Computed values

GGA-PBEsol run on L12 TiAl3 in Pm-3m, +4.5% shear strain between [110] and [001] (remark: without LO-TO splitting) finished: highest phonon wavenumber at q = 0 (without LO–TO splitting) = 368 1/cm
GGA-PBEsol run on hexagonal AgAlO2 in P6_3/mmc, no. 194, (11-20) biaxial strain, ε = +0.75% (remark: without LO-TO splitting) finished: highest phonon wavenumber at q = 0 (without LO–TO splitting) = 771 1/cm [measured: unstrained AgAlO2 (3-layer polytype, R-3m): highest zone-centre phonon = 711 cm⁻¹ (powder, Raman)]
r2SCAN meta-GGA run on monoclinic HgMoO4 in C2/c, no. 15, (100) biaxial strain, ε = +1.2% (remark: without LO-TO splitting) finished: highest phonon wavenumber at q = 0 (without LO–TO splitting) = 935 1/cm
PET-OMat-S (machine-learned potential) run on rhombohedral Ga3GdO6 in R3, no. 146, +1.2% axial strain in the [0001] direction (remark: without LO-TO splitting) finished: highest phonon wavenumber at q = 0 (without LO–TO splitting) = 626 1/cm
PET-OMAD-S (machine-learned potential) run on monoclinic BrCl2HRb4 in P2/m, no. 10 (remark: without LO-TO splitting) finished: highest phonon wavenumber at q = 0 (without LO–TO splitting) = 454 1/cm
SevenNet-0 (machine-learned potential) run on V3CN2 in Ima2 (remark: without LO-TO splitting) finished: highest phonon wavenumber at q = 0 (without LO–TO splitting) = 723 1/cm
GFN1-xTB (tight binding) run on tetragonal GaP in I4/m, no. 87, 1 GPa (remark: without LO-TO splitting) finished: highest phonon wavenumber at q = 0 (without LO–TO splitting) = 393 1/cm [measured: GaP (zinc blende, F-43m) at ambient pressure: highest zone-centre phonon = 367.3 cm⁻¹ (300 K, Raman scattering)]
DFT-LDA run on CsOsF6 in R-3m, +3.6% shear strain between [1-100] and [11-20] (remark: without LO-TO splitting) finished: highest phonon wavenumber at q = 0 (without LO–TO splitting) = 684 1/cm
PET-OMat-S (machine-learned potential) run on tetragonal AgAl4AuCa6 in I4/mmm, no. 139, keeping the Ca6AgAuIn4 lattice (remark: doubtful: it relaxed to a cell whose proportions differ from the given one's by over 8%; without LO-TO splitting) finished: highest phonon wavenumber at q = 0 (without LO–TO splitting) = 198 1/cm
GGA-PBEsol run on hexagonal GeNiSc in P-62m, no. 189 (remark: without LO-TO splitting) finished: highest phonon wavenumber at q = 0 (without LO–TO splitting) = 302 1/cm
HSE06 hybrid DFT run on MgZrZn in P4/nmm, +2.4% biaxial strain in the (001) plane (remark: without LO-TO splitting) finished: highest phonon wavenumber at q = 0 (without LO–TO splitting) = 253 1/cm
GGA-PBEsol run on monoclinic Nb2PtTa2 in Cm, no. 8, +3.6% strain along the [010] axis, no transverse cell relaxation (remark: without LO-TO splitting) finished: highest phonon wavenumber at q = 0 (without LO–TO splitting) = 227 1/cm